DFT results

Hf$_{4}$CN$_{3}$ (space group Pm$\bar{3}$m)
functional: SevenNet-0 (machine-learned potential)
VRH shear modulus G: 111.1 GPa
isotropic Young's modulus in the Voigt–Reuss–Hill (VRH) scheme: 291.4 GPa
mixing enthalpy with respect to Fm$\bar{3}$m HfN and Fm$\bar{3}$m HfC: -42.30 meV atom⁻¹
isotropic Poisson ratio (VRH): 0.312
polycrystalline longitudinal elastic wave velocity v$_{l}$: 5.501 km/s
transverse elastic wave velocity in the polycrystal: 2.877 km/s

ordered Ga$_{0.2}$Al$_{0.8}$Sb (space group R3m)
functional: PET-MAD-S 1.6+D3(BJ) (machine-learned potential)
VRH shear modulus G: 26.68 GPa
isotropic Young's modulus in the Voigt–Reuss–Hill (VRH) scheme: 68.39 GPa
C$_{11}$: 93.48 GPa
C$_{12}$: 34.56 GPa
C$_{13}$: 28.55 GPa
C$_{33}$: 99.96 GPa

CoAuSi2 (space group Pmn21)
functional: PET-OMat-S (machine-learned potential)
VRH shear modulus G: 28.65 GPa
isotropic Young's modulus in the Voigt–Reuss–Hill (VRH) scheme: 80.63 GPa

CdHgTe2 (space group P-4m2)
functional: DFT (PBEsol)
remark: doubtful
VRH shear modulus G: 11.62 GPa
isotropic Young's modulus in the Voigt–Reuss–Hill (VRH) scheme: 31.89 GPa
isotropic Poisson ratio (VRH): 0.372
polycrystalline longitudinal elastic wave velocity v$_{l}$: 2.887 km/s
transverse elastic wave velocity in the polycrystal: 1.302 km/s
θ$_{D}$ from elastic constants: 134.4 K

GeSnSi$_{2}$O$_{8}$ (space group Pmmm)
functional: rigid-ion Morse (force field)
VRH shear modulus G: 133.6 GPa
isotropic Young's modulus in the Voigt–Reuss–Hill (VRH) scheme: 345.3 GPa
largest normal-mode wavenumber at the simulation cell's Brillouin-zone center: 998.6 cm^-1
mixing enthalpy with respect to Pmmm GeSi$_{3}$O$_{8}$ and Pmmm GeSn$_{3}$O$_{8}$: 63.35 meV atom⁻¹

CaSn$_{3}$Se$_{3}$S (space group Pm$\bar{3}$m)
functional: DFT (PBEsol)
VRH shear modulus G: 29.61 GPa
isotropic Young's modulus in the Voigt–Reuss–Hill (VRH) scheme: 75.61 GPa
C$_{11}$: 139.6 GPa
C$_{12}$: 14.83 GPa
C$_{44}$: 17.05 GPa
largest normal-mode wavenumber at the simulation cell's Brillouin-zone center: 188.1 cm^-1

Cu$_{3}$AgBr$_{4}$ (space group P$\bar{4}$3m)
functional: PET-MAD-S 1.6 (machine-learned potential)
VRH shear modulus G: 6.45 GPa
isotropic Young's modulus in the Voigt–Reuss–Hill (VRH) scheme: 18.50 GPa
largest normal-mode wavenumber at the simulation cell's Brillouin-zone center: 168.4 cm^-1
mixing enthalpy with respect to F$\bar{4}$3m AgBr and F$\bar{4}$3m CuBr: 7.898 meV atom⁻¹
isotropic Poisson ratio (VRH): 0.433
polycrystalline longitudinal elastic wave velocity v$_{l}$: 3.212 km/s

TiSnGe4Si2O16 (space group Pmm2)
functional: rigid-ion Morse (force field)
VRH shear modulus G: 136.4 GPa
isotropic Young's modulus in the Voigt–Reuss–Hill (VRH) scheme: 350.0 GPa
largest normal-mode wavenumber at the simulation cell's Brillouin-zone center: 989.8 cm^-1
mixing enthalpy with respect to Pmmn SnGe$_{2}$SiO$_{8}$ and Pmmn TiGe$_{2}$SiO$_{8}$: 2.154 meV atom⁻¹
isotropic Poisson ratio (VRH): 0.283
polycrystalline longitudinal elastic wave velocity v$_{l}$: 9.008 km/s

SnSi3O8 (space group C2)
functional: rigid-ion Morse (force field)
VRH shear modulus G: 21.68 GPa
isotropic Young's modulus in the Voigt–Reuss–Hill (VRH) scheme: 37.69 GPa

AlNbO$_{4}$ (space group Pbcn)
functional: MACE-MPA-0 (machine-learned potential)
VRH shear modulus G: 91.40 GPa
isotropic Young's modulus in the Voigt–Reuss–Hill (VRH) scheme: 239.2 GPa
isotropic Poisson ratio (VRH): 0.308
polycrystalline longitudinal elastic wave velocity v$_{l}$: 8.236 km/s
transverse elastic wave velocity in the polycrystal: 4.335 km/s
θ$_{D}$ from elastic constants: 659.8 K

FeW$_{3}$ (space group Fm$\bar{3}$m)
functional: EAM (force field)
VRH shear modulus G: 125.6 GPa
isotropic Young's modulus in the Voigt–Reuss–Hill (VRH) scheme: 323.4 GPa
largest normal-mode wavenumber at the simulation cell's Brillouin-zone center: 227.7 cm^-1
ΔH$_{mix}$ from the Im$\bar{3}$m end members W and Fe: -96.25 meV atom⁻¹
isotropic Poisson ratio (VRH): 0.287
polycrystalline longitudinal elastic wave velocity v$_{l}$: 4.984 km/s

MgCdZnO$_{3}$ (space group P3m1)
functional: DFT (PBE)
VRH shear modulus G: 60.07 GPa
isotropic Young's modulus in the Voigt–Reuss–Hill (VRH) scheme: 158.5 GPa
C$_{11}$: 230.7 GPa
C$_{12}$: 106.3 GPa
C$_{13}$: 93.78 GPa

Y$_{2}$ClF (space group R3m)
functional: PET-MAD-S 1.6 (machine-learned potential)
VRH shear modulus G: 26.28 GPa
isotropic Young's modulus in the Voigt–Reuss–Hill (VRH) scheme: 67.69 GPa
C$_{11}$: 97.06 GPa
C$_{12}$: 41.05 GPa
C$_{13}$: 30.56 GPa
C$_{33}$: 82.93 GPa

Ga2AlNP2 (space group Cm)
functional: PET-MAD-S 1.6 (machine-learned potential)
VRH shear modulus G: 64.15 GPa
isotropic Young's modulus in the Voigt–Reuss–Hill (VRH) scheme: 158.8 GPa
isotropic Poisson ratio (VRH): 0.238
Vickers hardness predicted by an empirical model: 9.687 GPa
polycrystalline longitudinal elastic wave velocity v$_{l}$: 6.839 km/s
transverse elastic wave velocity in the polycrystal: 4.010 km/s

ordered In$_{0.5}$Ga$_{0.5}$N (space group Pmn2$_{1}$)
functional: DFT-LDA
VRH shear modulus G: 78.59 GPa
isotropic Young's modulus in the Voigt–Reuss–Hill (VRH) scheme: 204.0 GPa
isotropic Poisson ratio (VRH): 0.298
Vickers hardness predicted by an empirical model: 11.87 GPa
polycrystalline longitudinal elastic wave velocity v$_{l}$: 6.336 km/s
transverse elastic wave velocity in the polycrystal: 3.398 km/s

YIn$_{2}$AlO$_{6}$ (space group R3)
functional: SevenNet-0 (machine-learned potential)
VRH shear modulus G: 64.19 GPa
isotropic Young's modulus in the Voigt–Reuss–Hill (VRH) scheme: 169.9 GPa
C$_{11}$: 269.9 GPa
C$_{12}$: 138.8 GPa
C$_{13}$: 104.7 GPa
C$_{33}$: 221.5 GPa

Zn5S4Te (space group I-4m2)
functional: Stillinger-Weber (force field)
VRH shear modulus G: 26.65 GPa
isotropic Young's modulus in the Voigt–Reuss–Hill (VRH) scheme: 72.64 GPa
C$_{11}$: 159.6 GPa
C$_{12}$: 62.05 GPa
C$_{13}$: 67.66 GPa
C$_{33}$: 99.40 GPa

TiNbSi4 (space group P21/m)
functional: SevenNet-0 (machine-learned potential)
VRH shear modulus G: 43.86 GPa
isotropic Young's modulus in the Voigt–Reuss–Hill (VRH) scheme: 119.7 GPa
isotropic Poisson ratio (VRH): 0.364
polycrystalline longitudinal elastic wave velocity v$_{l}$: 6.584 km/s
transverse elastic wave velocity in the polycrystal: 3.040 km/s
θ$_{D}$ from elastic constants: 415.7 K

ordered ZrBr$_{1.5}$Cl$_{2.5}$ (space group P1)
functional: PET-MAD-S 1.6+D3(BJ) (machine-learned potential)
VRH shear modulus G: 6.90 GPa
isotropic Young's modulus in the Voigt–Reuss–Hill (VRH) scheme: 17.37 GPa
largest normal-mode wavenumber at the simulation cell's Brillouin-zone center: 387.6 cm^-1
mixing enthalpy with respect to P2/c ZrCl$_{4}$ and P2/c ZrBr$_{4}$: -0.815 meV atom⁻¹
isotropic Poisson ratio (VRH): 0.258

SnAlInGeO$_{6}$ (space group R3)
functional: SevenNet-0 (machine-learned potential)
VRH shear modulus G: 42.02 GPa
isotropic Young's modulus in the Voigt–Reuss–Hill (VRH) scheme: 113.5 GPa
C$_{11}$: 230.8 GPa
C$_{12}$: 118.8 GPa
C$_{13}$: 86.96 GPa
C$_{33}$: 142.5 GPa

Al$_{5}$InP$_{5}$As (space group R3)
functional: GFN1-xTB (tight binding)
VRH shear modulus G: 32.08 GPa
isotropic Young's modulus in the Voigt–Reuss–Hill (VRH) scheme: 83.12 GPa
C$_{11}$: 114.2 GPa
C$_{12}$: 49.04 GPa
C$_{13}$: 36.72 GPa
C$_{33}$: 136.2 GPa

Fe$_{2}$CoNi (space group Cmcm)
functional: EAM (force field)
remark: doubtful: it relaxed to a cell whose proportions differ from the given one's by over 8%
VRH shear modulus G: 54.55 GPa
isotropic Young's modulus in the Voigt–Reuss–Hill (VRH) scheme: 146.7 GPa
isotropic Poisson ratio (VRH): 0.345
polycrystalline longitudinal elastic wave velocity v$_{l}$: 5.261 km/s
transverse elastic wave velocity in the polycrystal: 2.562 km/s
θ$_{D}$ from elastic constants: 380.1 K

HfTaC2 (space group P4/mmm)
functional: PET-MAD-S 1.6 (machine-learned potential)
VRH shear modulus G: 158.6 GPa
isotropic Young's modulus in the Voigt–Reuss–Hill (VRH) scheme: 390.2 GPa
C$_{11}$: 442.0 GPa
C$_{12}$: 205.2 GPa
C$_{13}$: 75.98 GPa
C$_{33}$: 570.4 GPa
measured: HfTaC2 (alloy, Fm-3m): Young's modulus = 549 GPa (95.7% dense)

ordered Pt$_{2}$Si$_{0.75}$Ge$_{0.25}$ (space group I4/mmm)
functional: PET-OMat-S (machine-learned potential)
VRH shear modulus G: 58.32 GPa
isotropic Young's modulus in the Voigt–Reuss–Hill (VRH) scheme: 159.1 GPa
C$_{11}$: 351.3 GPa
C$_{12}$: 106.3 GPa
C$_{13}$: 157.2 GPa
C$_{33}$: 231.1 GPa

ordered Sn$_{0.5}$Ge$_{0.25}$Si$_{0.25}$ (space group P3m1)
functional: GFN1-xTB (tight binding)
VRH shear modulus G: 18.16 GPa
isotropic Young's modulus in the Voigt–Reuss–Hill (VRH) scheme: 49.29 GPa
C$_{11}$: 76.96 GPa
C$_{12}$: 40.94 GPa
C$_{13}$: 44.23 GPa
C$_{33}$: 112.6 GPa

ZrTiGeSi3 (space group C2)
functional: PET-MAD-S 1.6 (machine-learned potential)
VRH shear modulus G: 82.15 GPa
isotropic Young's modulus in the Voigt–Reuss–Hill (VRH) scheme: 199.6 GPa

Zn$_{2}$SiGeAs$_{4}$ (space group I$\bar{4}$)
functional: PET-OMAD-S+D3(BJ) (machine-learned potential)
VRH shear modulus G: 40.66 GPa
isotropic Young's modulus in the Voigt–Reuss–Hill (VRH) scheme: 103.1 GPa
largest normal-mode wavenumber at the simulation cell's Brillouin-zone center: 392.1 cm^-1
mixing enthalpy with respect to I$\bar{4}$2d ZnGeAs$_{2}$ and I$\bar{4}$2d ZnSiAs$_{2}$: 0.442 meV atom⁻¹
isotropic Poisson ratio (VRH): 0.268
polycrystalline longitudinal elastic wave velocity v$_{l}$: 4.968 km/s

Ni$_{3}$Al$_{4}$ (space group C2/m)
functional: EAM (force field)
VRH shear modulus G: 42.04 GPa
isotropic Young's modulus in the Voigt–Reuss–Hill (VRH) scheme: 114.2 GPa

Na$_{3}$LiNb$_{4}$O$_{12}$ (space group C2)
functional: MACE-MPA-0+D3(BJ) (machine-learned potential)
VRH shear modulus G: 24.33 GPa
isotropic Young's modulus in the Voigt–Reuss–Hill (VRH) scheme: 65.41 GPa
largest normal-mode wavenumber at the simulation cell's Brillouin-zone center: 773.6 cm^-1
isotropic Poisson ratio (VRH): 0.344
polycrystalline longitudinal elastic wave velocity v$_{l}$: 5.134 km/s
transverse elastic wave velocity in the polycrystal: 2.501 km/s

W$_{3}$Mo$_{4}$ (space group C2/m)
functional: PET-MAD-S 1.6 (machine-learned potential)
VRH shear modulus G: 107.2 GPa
isotropic Young's modulus in the Voigt–Reuss–Hill (VRH) scheme: 274.6 GPa

NbW$_{6}$ (space group C2/m)
functional: PET-OMat-S (machine-learned potential)
VRH shear modulus G: 122.1 GPa
isotropic Young's modulus in the Voigt–Reuss–Hill (VRH) scheme: 319.3 GPa
isotropic Poisson ratio (VRH): 0.307
polycrystalline longitudinal elastic wave velocity v$_{l}$: 5.040 km/s
transverse elastic wave velocity in the polycrystal: 2.659 km/s
θ$_{D}$ from elastic constants: 348.2 K

LaAc (space group P4/mmm)
functional: PET-OMat-S (machine-learned potential)
VRH shear modulus G: 9.98 GPa
isotropic Young's modulus in the Voigt–Reuss–Hill (VRH) scheme: 26.19 GPa
isotropic Poisson ratio (VRH): 0.312
polycrystalline longitudinal elastic wave velocity v$_{l}$: 2.220 km/s
transverse elastic wave velocity in the polycrystal: 1.159 km/s
θ$_{D}$ from elastic constants: 112.0 K